Calculated properties

When In2GaP2As [P3m1] is calculated with DFT-PBEsol, the calculated bandgap is 0.4 eV.
We ran DFT-PBE on Nb2ZrGeO8 [Pmm2] and found that its calculated bandgap is 0.0 eV.
We ran PBE+rVV10L on Hf3Si3N8 [R3] and found that its calculated bandgap is 2.8 eV.
We ran MS2 on LaScTaNbO8 [P2] (in the unit cell of LaLuTaNbO8) and found that its calculated bandgap is 3.7 eV.
When GdErV2O8 [I-4m2] (+3.6% [110]/[001] shear strain) is calculated with DFT-PBE (remark: doubtful: the cells may be in different spin or electronic states, so their differences needn't come from the stated change), the calculated bandgap is 1.1 eV.
When InAl2AsSb2 [Cm] (on the lattice of GaAl2AsSb2) is calculated with HSE06@PBE, the calculated bandgap is 1.3 eV.
When CaAgAs [P-62m] is calculated with DFT-PBEsol, the calculated bandgap is 0.0 eV.
We ran DFT-PBEsol on Ca5OSe4 [I4/mmm] and found that its calculated bandgap is 1.6 eV.
We ran DFT-PBE on SnC3 [Imm2] and found that its calculated bandgap is 0.0 eV.
We ran vdW-DF-C09 on MnNiP2S6 [C2] (+1.2% biaxial strain in the (001) plane) and found that its calculated bandgap is 0.3 eV.
We ran DFT-HSE06 on Sb2S3 [R-3m] ((0001) plane strained biaxially by +2.4%, remaining dimensions unchanged) and found that its calculated bandgap is 0.7 eV. In the lab, unstrained Sb2S3 (orthorhombic layered stibnite, Pnma) shows a band gap of 1.73 eV (single crystal, UV-visible absorption).
We ran GW (G₀W₀@PBE) on gamma-CuI [F-43m] and found that its calculated bandgap is 1.9 eV. When it is measured, the band gap is 3.12 eV.
We ran LAK on LiInO2 [R-3m] (-1.5% [0001] uniaxial strain) and found that its calculated bandgap is 3.1 eV. When LiInO2 (I41/amd) is measured, the optical gap is 4.0 eV (from a Tauc plot, at an unstated temperature, by diffuse reflectance, on a powder).
When SrBr2 [P42/mnm] is calculated with SCAN, the calculated bandgap is 5.1 eV.
We ran DFT-PBEsol on rock-salt LaAs [Fm-3m] (+0.5% uniaxial strain along [110]) and found that its calculated bandgap is 0.0 eV.
We ran rev-vdW-DF2 on MnPTe3 [C2/m] ((001) plane strained biaxially by -3%) and found that its calculated bandgap is 0.0 eV.
When a sheet of WPt2O6 is calculated with DFT-PBEsol, the calculated bandgap is 0.0 eV.
When cubic LaAlO3 [Pm-3m] is calculated with PBE+rVV10L, the calculated bandgap is 3.4 eV. Experimentally, LaAlO3 (perovskite, R-3c) has a band gap of 5.6 eV.
We ran DFT-PBEsol on Sb2GaN3 [Cm] and found that its calculated bandgap is 0.7 eV.
When beta-Si3N4 [P63/m] (at 2.5 GPa) is calculated with GFN1-xTB (tight binding), the calculated bandgap is 4.9 eV. As measured, Si3N4 (amorphous) at ambient pressure has a band gap of 5.0 eV (298 K).
We ran PBE+D4+U on a sheet of ZnO and found that its calculated bandgap is 1.4 eV.
We ran RPBE on a sheet of SnO (uniaxially strained in-plane by +1.6%, normal to a shortest lattice vector) and found that its calculated bandgap is 2.9 eV.
When InAlAsSb [Pmm2] (in the unit cell of InAlPSb) is calculated with DFT-PBEsol, the calculated bandgap is 0.0 eV.
When GeScSbTe4 [I-4m2] is calculated with DFT-HSE06, the calculated bandgap is 0.0 eV.
When GaAlN2 [P3m1] is calculated with GW (G₀W₀@PBE), the calculated bandgap is 4.3 eV.
When ScBa2NbO6 [P4/mmm] ((001) plane strained biaxially by +4.5%, remaining dimensions unchanged) is calculated with DFT-r2SCAN, the calculated bandgap is 0.9 eV.
When PdNiSi2 [P21] is calculated with rSCAN, the calculated bandgap is 0.0 eV.
When Hf3Ti2MoN6 [Pm] ((010) plane strained biaxially by -0.8%) is calculated with optB88-vdW, the calculated bandgap is 0.0 eV.
When CsGaTe2 [C2/c] (-2% biaxial strain in the (010) plane) is calculated with PBE+D3(BJ), the calculated bandgap is 1.5 eV.
When Ba2PbP2 [Cmc21] is calculated with PBE0@PBE, the calculated bandgap is 1.2 eV.
When TiVO4 [I-4m2] (+4.5% [110]/[001] shear strain) is calculated with DFT (LDA), the calculated bandgap is 0.0 eV.
When Ta4Ge3C [Pm] is calculated with DFT-r2SCAN, the calculated bandgap is 0.0 eV.